Simulation summary

HfZrSi2O8 (I-4m2), -3% biaxial strain in the (001) plane / MACE-MPA-0 (machine-learned potential) (remark: without LO-TO splitting) / highest optical phonon frequency at Γ 1008 cm^-1 [expt.: unstrained HfZrSi2O8 (alloy, I41/amd): highest zone-centre phonon = 1014 cm⁻¹ (Raman spectroscopy)]
ordered Hf0.5Ti0.5O2 (P-42_1m), under biaxial strain of -1.6% in the (110) plane / DFT (PBE) / computed band-gap energy 2.39 eV [expt.: Hf0.5Ti0.5O2 (orthorhombic, Pbcn): optical gap = 3.42 eV (film, annealed, indirect allowed transition, XPS Hf:Ti 0.38:0.62, optical absorption)]